Calculated properties

Calculations on orthorhombic LiAlSi2C3 [Cmc21, #36] with HSE06 yield a computed minimum vertical gap between the valence and conduction bands of 3.19 eV.
With r2SCAN, we obtain for NaSc7Ta4WC9F6 [Cm] a net spin moment of 0.00 μB per atom.
With r2SCAN, we obtain for tetragonal Cd15SnGe8Si8P32(110) surface [P-4, #81] a surface energy σ of 0.72 J/m^2.
With r2SCAN+rVV10, we obtain for trigonal BaMgO2(10-12) surface [P3121, #152] (remark: about 1.5 eV more on a face of like energy) a semilocal ionization energy of 3.85 eV and a CBM depth below vacuum (semi-local functional) of 0.12 eV.
Calculations on the point defect V_{Zn} in ilmenite-type zinc metasilicate [R-3, #148] with the study of a defect (r2SCAN, against HSE06's band edges, with one trapped carrier's self-interaction removed) yield an E_form (mid-gap Fermi level, growth conditions favoring the defect) of 0.73 eV.
With HSE06, we obtain for orthorhombic Mg8Se2S5Cl2 [Immm, #71] a computed minimum vertical gap between the valence and conduction bands of 3.65 eV and a computed fundamental gap including spin–orbit effects of 3.52 eV.
With r2SCAN+rVV10, we obtain for Mo2SiS6 [Aem2] a cell volume per atom of 22.8 Å3/atom.
Calculations on monoclinic Li2Mg3Hg3SiS9 [Cm, #8] with r2SCAN yield a net spin moment of 0.00 μB per atom.
With r2SCAN+rVV10, we obtain for β-PbO [Pbcm] a bulk modulus B of 29 GPa. Experiment gives it a bulk modulus of 22.7 GPa (massicot, single crystal, isothermal, single-crystal XRD compression).
With r2SCAN, we obtain for monoclinic CsAlS2(010) surface [C2/c, #15] an ionisation energy of 4.78 eV.
With r2SCAN+rVV10, we obtain for tetragonal Ba2Ir9Al9 [P4/nmm, #129] a heat of formation of -0.89 eV atom⁻¹.
With r2SCAN+rVV10, we obtain for trigonal thorium ditelluride [P-3m1, #164] a cell volume per atom of 40.0 Å3/atom.
With rev-vdW-DF2, we obtain for YCI [C2/m] a cell volume per atom of 24.4 Å3/atom. In experiments on it, the volume is 24.03 Å³/atom (diffraction).
Calculations on Zr2ReAl3 [P63/mmc] with r2SCAN yield a root mean square Fermi velocity of 2.82 10⁵ m/s, a plasma frequency for light polarized along a of 1.28 eV, a plasma frequency along the b axis of 1.28 eV and a plasma energy along the c direction of 2.62 eV.
Calculations on AgIn5Hf2(BO3)8 [R-3] with r2SCAN yield a cell volume per atom of 10.8 Å3/atom.
With r2SCAN, we obtain for Zr6ZnSb2 [P-62m] a heat of formation of -0.62 eV atom⁻¹.
With r2SCAN+rVV10, we obtain for rhombohedral CdInAsS [R3m, #160] a cell volume per atom of 26.7 Å3/atom.
With r2SCAN, we obtain for Ti4Ta2Sn3C4 [P63/mmc] a cell volume per atom of 14.5 Å3/atom.
Calculations on interstitial H in Cd3ZnTe4 [P63mc] with r2SCAN+rVV10, against HSE06's band edges yield a donor ionization energy of 0.78 eV, an acceptor energy level EA measured from the top of the valence band of 0.95 eV, a deepest defect energy level (above the VBM or below the CBM, whichever is closer) of 0.78 eV and a formation energy of H_i⁺ at the VBM of 1.19 eV.
With r2SCAN, we obtain for hexagonal Y6Ge17 [P-62m, #189] a G-modulus of 40 GPa and an E of 102 GPa.
With r2SCAN, we obtain for orthorhombic polonium(IV) oxide [Pbca, #61] (element: O) a formation energy of a surface O vacancy of 2.86 eV.
Calculations on monoclinic Ag23CdTcSb7O32 [C2, #5] with r2SCAN (remark: the magnetic order is undecided) yield a maximum magnetic moment on an individual atom of 1.67 μB, a saturation magnetization of 0.04 T and an energy of the lowest non-ferromagnetic order relative to the ferromagnetic state of 0.0 meV per magnetic atom.
Calculations on orthorhombic strontium nickelate [Pnma, #62] with r2SCAN+U yield a net spin moment of 0.00 μB per atom.
With HSE06, we obtain for In7Ga24IrO48 [P1] a computed band-gap energy of 1.92 eV.